DFT results

Q: What does rev-vdW-DF2 give for S5 Te3 V3 Zr1 in #156?
A: The volume is 20.9 Å³ per atom.

Task: estimate the r2SCAN+SOC result for hexagonal FeGe in P6/mmm (-3% uniaxial strain along [0001]).
Answer: density of states within about 0.2 eV of the Fermi level 0.536 states/eV per atom, largest spin moment on one atom 2.291 μB and largest orbital moment on one atom, in size 0.045 μB
Experiment gives unstrained FeGe (P6/mmm) an ordered moment of 1.6 μB (single crystal, for Fe, 4.2 K, single-crystal neutron diffraction).

Q: What does MS1 give for K2Te5 (potassium telluride) in #12 (remark: doubtful: the gap is so narrow that the bands may be inverted)?
A: The electron effective mass is 0.10 electron masses.

Q: What does SG4 give for CoCu3Al6 in P3m1?
A: The density of states within about 0.2 eV of the Fermi level is 0.194 states/eV per atom.

Q: What does GLLB-SC give for Sn2HgZnS4 in Cm?
A: The electron effective mass is 0.22 electron masses.

Task: estimate the PBEsol result for As2 P1 Ta2 in #8.
Answer: formation energy -0.47 eV per atom

Task: estimate the revTPSS result for Ti4InPbN2 in P-6m2 (-1.2% biaxial strain in the (0001) plane).
Answer: density of states within about 0.2 eV of the Fermi level 0.712 states/eV per atom

Task: estimate the PBEsol+DMFT result for intermetallic Ca2Co3Cd in #166.
Answer: largest lasting moment of a d shell in the paramagnet 0.778 μB, largest instantaneous moment of a d shell 1.511 μB and mass enhancement of the quasiparticles 2.686

Q: What does MACE-MPA-0 (machine-learned potential) give for Cd3BaO4 (cadmium barium oxide) in #65 (remark: without LO-TO splitting)?
A: The highest zone-center phonon is 436 cm⁻¹.

Task: estimate the PBEsol result for intermetallic IrNiPd4 in #38 (+1.5% (001) biaxial strain).
Answer: density of states within about 0.2 eV of the Fermi level 1.869 states/eV per atom, spin polarisation near the Fermi level -31.62 %, largest spin moment on one atom 0.879 μB, energy relative to the unstrained cell 6.512 meV/atom and mean in-plane stress, positive in tension 5.029 GPa

Q: What does PBEsol give for LuRu2GaC (lutetium ruthenium gallium carbide) in #63?
A: The density of states within about 0.2 eV of the Fermi level is 0.467 states/eV per atom.

Task: estimate the HSE06 result for intermetallic CoNi2Zn in #99.
Answer: magnetic moment 0.88 μB per atom

Task: estimate the PET-OMAD-S (machine-learned potential) result for WAlO4 (tungsten aluminum oxide) in #65 (+1.5% [010] uniaxial strain).
Answer: energy relative to the unstrained cell 2.668 meV/atom and uniaxial stress, positive in tension 5.330 GPa

Q: What does rev-vdW-DF2 give for ordered AlSe0.75S0.25 in #156?
A: The hole mass (harmonic mean over directions) is 0.445 m_e.

Q: What does EV93 give for Mg2SnSiN4 in I-42m (at 1.5 GPa)?
A: The hole mass (harmonic mean over directions) is 1.453 m_e.

Task: estimate the PBEsol result for Ba2FePbO6 (barium iron lead oxide) in #225 (under 3 GPa) (remark: not the ground state).
Answer: density of states within about 0.2 eV of the Fermi level 0.149 states/eV per atom, spin polarisation near the Fermi level -43.22 % and largest spin moment on one atom 2.590 μB

Q: What does WC give for B1 Ga3 P4 in #38?
A: The hole mass (harmonic mean over directions) is 0.228 m_e.

Q: What does GAM give for Pt5GeP in P4/mmm?
A: The bulk modulus is 193 GPa.

Q: What does r2SCAN give for PbTiGe2O7 in C2?
A: The formation energy is -2.14 eV per atom.

Task: estimate the HLE17 result for ordered Al0.5In0.5S in #160.
Answer: hole mass (harmonic mean over directions) 0.371 m_e

Task: estimate the HSE06 result for YAgSSe in P21 (at 4 GPa).
Answer: longest distance from Y to its first shell of neighbours 2.836 Å and change in volume -5.639 %

Task: estimate the r2SCAN result for intermetallic CsZnBi in #129.
Answer: formation energy -0.34 eV per atom

Task: estimate the r2SCAN result for InSb (indium antimonide) (+1.6% (110) biaxial strain).
Answer: volume 36.0 Å³ per atom
Experimentally, unstrained InSb (F-43m) has a volume of 34.12 Å³/atom (diffraction).

Q: What does HSE06 give for ZnWO4 in P2/c (-1% biaxial strain in the (010) plane)?
A: The volume is 11.0 Å³ per atom.
Experiment gives unstrained ZnWO4 (P2/c) a volume of 11.03 Å³/atom (diffraction).

Q: What does LDA give for Bi3 O2 S3 in #139 (under 1 GPa)?
A: The theoretical smallest direct gap is 0.267 eV.

Q: What does PET-OMat-S (machine-learned potential) give for intermetallic ZrCu4Ga in #216?
A: The formation energy is -0.13 eV per atom.

Q: What does PBEsol give for Pb2SnHg2Te5 (lead tin mercury telluride) in #160?
A: The density of states within about 0.2 eV of the Fermi level is 0.230 states/eV per atom.

Q: What does WC give for ZnNiO2 (zinc nickel oxide) in #160 (90° spin spiral)?
A: The magnetic moment is 0.00 μB per atom.

Task: estimate the r2SCAN result for Nb6Ni7 in R-3m.
Answer: density of states within about 0.4 eV of the Fermi level 1.065 states/eV per atom

Q: What does r2SCAN+D3(BJ) give for WS3 (tungsten sulfide) in #2?
A: The density is 5.982 g/cm³, the mean distance to the nearest neighbour is 2.396 Å, the lattice constant a is 3.121 Å, the lattice constant b is 6.378 Å, the lattice constant c is 8.063 Å and the mean distance from the W site to its 8 nearest neighbours is 2.514 Å.

Q: What does WC give for intermetallic Fe6IrGa in #166?
A: The density of states within about 0.2 eV of the Fermi level is 0.810 states/eV per atom, the spin polarisation near the Fermi level is -34.26 % and the largest spin moment on one atom is 2.564 μB.

Task: estimate the SevenNet-l3i5 (machine-learned potential) result for GdAu6Si2 (gadolinium gold silicide) in #123.
Answer: elastic constant C11 100.8 GPa, elastic constant C12 80.95 GPa, elastic constant C13 98.47 GPa, elastic constant C33 132.4 GPa and elastic constant C44 5.48 GPa